Task: estimate the CHGNet 0.3.0 (machine-learned potential) result for Ir2Co3(001) (space group Immm) (12.9 Å film).
Answer: surface energy 2.16 J/m²

Q: What does PBEsol give for a sheet of In2TeS?
A: The formation energy is -0.37 eV per atom.

Task: estimate the PBE result for a neutral zirconium-site vacancy (V_Zr) in ordered Hf0.5Zr0.5C (space group P4/mmm) (32-atom cell, from the pure elements) (remark: doubtful: it includes the strain energy of another functional's geometry).
Answer: formation energy 9.04 eV

Task: estimate the HSE06 result for pseudobrookite-type magnesium dititanate(001) (10.1 Å film).
Answer: calculated band gap 3.87 eV
Experiment gives bulk MgTi2O5 (Cmcm) a band gap of 3.6 eV (298 K).

Q: What does PBE give for the (101) face of bismuth oxytelluride (Bi2O2Te) (space group I4/mmm) (11.5 Å film)?
A: The mean distance to the nearest neighbour is 2.416 Å, the distance between the film's outermost nuclei is 9.823 Å and the shortest distance between two atoms is 2.187 Å.

Q: What does PBE give for LaNi2P2 (space group I4/mmm)?
A: The lattice constant a is 4.009 Å, the lattice constant c is 9.650 Å, the density is 6.813 g/cm³, the mean distance to the nearest neighbour is 2.470 Å and the shortest distance between two atoms is 2.311 Å.
As measured, it has a = 4.014, c = 9.647 Å (room-temperature powder XRD).

Task: estimate the PET-MAD-S 1.6 (machine-learned potential) result for ordered RuGe0.5Si0.5 (space group P2_1).
Answer: formation energy -0.45 eV per atom

Q: What does PBEsol give for S substituting for N in Al2NP (space group P3m1) (1 in 9)?
A: The lattice constant a is 3.528 Å, the lattice constant c is 5.781 Å, the mean distance from the doped site to its 4 nearest neighbours is 2.441 Å and the change in volume per atom is 4.269 %.